Computed values

Pd4CoB (space group C2/m, No. 12) by r²SCAN => largest atomic moment 1.65 μB, magnetisation 0.00 T, size of the spin polarisation at Fermi level 0.00 %, lead of parallel spins over the best other order -5 meV per magnetic atom
BiMoO4 (space group Pna21) by r2SCAN+U => density 7.41 g/cm³, energy above competing phases 39 meV/atom
IrSc2O6 (space group P321, No. 150) by r²SCAN => shear modulus 69 GPa, Young's modulus 182 GPa
WCuSi (space group P4/nmm) by r²SCAN => magnetic moment 0.00 μB per atom
La2SiO4 (space group P-1, No. 2) by r²SCAN => formation energy -3.33 eV per atom
BiTlKF6 (space group P3, No. 143) by derived from G₀W₀@HSE06 => widening of HSE06's gap by G0W0 1.93 eV
VMg3O4 (space group R-3m, No. 166) by r2SCAN+U, without spin-orbit coupling, at 300 K => density-of-states mass of the electrons 0.39 mₑ, density-of-states mass of the holes 11.15 mₑ
β-SrBr2 (space group Fm-3m) by SCAN => formation energy -2.36 eV per atom; vs experiment: SrBr2 (P4/n): formation enthalpy = -717.6 kJ/mol (298 K)
VTiCa2N4 (space group P4mm, No. 99) by r²SCAN => magnetic moment 0.00 μB per atom
BeCN2 (space group I-4m2, No. 119) by HSE06 => theoretical least direct gap 5.52 eV
Ba2LiBrO6 (space group Fm-3m, No. 225) by r²SCAN => magnetic moment 0.00 μB per atom
Nb2HgSrO7 (space group Imma, No. 74) by G0W0 with the Bethe-Salpeter equation (from r2SCAN) => energy of the lowest direct exciton by G0W0 and the Bethe-Salpeter equation 3.85 eV, theoretical binding energy of the exciton that the optical gap counts 0.59 eV
Mg3CaTe4 (space group P4/mmm, No. 123) by r2SCAN+rVV10 => shear modulus 32 GPa, Young's modulus 78 GPa
Sn2AlSe5F (space group Pmm2, No. 25) by r2SCAN+rVV10 => density 4.99 g/cm³, energy above competing phases 50 meV/atom, cohesive energy 3.79 eV/atom
CdAuS2 (space group P-1) by r2SCANh => magnetic moment 0.00 μB per atom
MoNaO2 (space group R-3m, No. 166) by r2SCAN+U => density 5.35 g/cm³, energy above competing phases -82 meV/atom
Ba2Sb2Te5 (space group P21, No. 4) by r²SCAN => formation energy -1.00 eV per atom
PdSe2O7 (space group I4/m, No. 87), (110) surface plane by r2SCAN+rVV10 (remark: may be polar) => surface energy 0.52 J/m²
HfCr4Te5 (space group P-6m2, No. 187) by r²SCAN => largest atomic moment 3.86 μB, magnetisation 0.78 T, size of the spin polarisation at Fermi level 90 %, lead of parallel spins over the best other order 18 meV per magnetic atom
Ru2TiO6 (space group Pnnm, No. 58) by r2SCAN+U => shear modulus 105 GPa, Young's modulus 277 GPa
Co3B (tricobalt boride) (space group I-4, No. 82) by r²SCAN => volume 9.2 Å³ per atom; vs experiment: Co3B (Pnma): volume = 9.54 Å³/atom (diffraction)
Ni9Te2S4 (space group P321) by r²SCAN => shear modulus 52 GPa, Young's modulus 136 GPa
Mn2BeLi5N3S (space group Pc, No. 7), (010) surface plane by r²SCAN (remark: perhaps lowered by a distortion) => surface energy 0.99 J/m²
Ge5Te3 (space group P-3m1, No. 164) by r2SCAN+rVV10 => density 5.81 g/cm³, energy above competing phases 72 meV/atom, cohesive energy 3.46 eV/atom, states at Fermi level 0.33 per eV per atom